Simulation summary

Calculations on a Hf-on-Nb substitution in CNbTa [P3m1, No. 156] (Hf doping level: 25%) with PBE yield a cell parameter a of 3.143 angstrom, a cell length c of 5.013 angstrom, an average of the 3 shortest interatomic distances from the doping site of 2.265 angstrom and a relative change in mean atomic volume of 1.640 %.

With PBEsol, we obtain for MgPb(100) [Pmma, No. 51] (16.0-Å-thick slab) (remark: doubtful: the cells may differ in a second way, such as a distortion that only some of them made, so their differences needn't come from the stated change) a γ_surf of 0.45 J/m^2.

Calculations on a neutral vacant Na site in NaBH₄ (sodium borohydride) [P4₂/nmc, No. 137] (supercell size: 24 atoms, reference: pure elements) with AM05 (remark: doubtful: it includes the strain energy of another functional's geometry) yield a defect formation energy of 4.19 eV.

With PBE, we obtain for a Sn-on-Al substitution in 2H delafossite cuprous aluminate (1-in-8 replacement) a cell parameter a of 2.945 angstrom, a cell length c of 11.56 angstrom, an average of the 6 shortest interatomic distances from the doping site of 2.097 angstrom and a relative change in mean atomic volume of 5.795 %.

Calculations on InMnO3 [P63/mmc] with r²SCAN (remark: not the ground state) yield a N(E) within ~0.4 eV of E_F of 0.096 states/eV per atom, a spin polarization near the Fermi level of 94.24 % and a maximum site-projected spin moment of 3.268 Bohr magnetons. Measurements on InMnO3 (P63cm) find an ordered moment of 3.25 μB (for Mn, at 1.5 K, by neutron diffraction, on a powder).

With LDA, we obtain for Co₃Fe₃Mn₂ [R3̄m, No. 166] (remark: doubtful: it includes the strain energy of another functional's geometry) a formation energy per atom of 0.11 eV per atom.

With PBE, we obtain for C₃HfTa₂(101̄0) [P3̄m1, No. 164] (5.5-Å-thick slab) a γ_surf of 3.86 J/m^2.

With RPBE, we obtain for a neutral vacant Sc site (site 4 of 4) in Al₂N₇Sc₄Y [Cm, No. 8] (42 atoms per supercell) (remark: doubtful: the moment doesn't fit the electron count, so bands are partly filled on this k-mesh) a total magnetization of the cell of 0.882 Bohr magnetons and a maximum site-projected spin moment of 0.093 Bohr magnetons.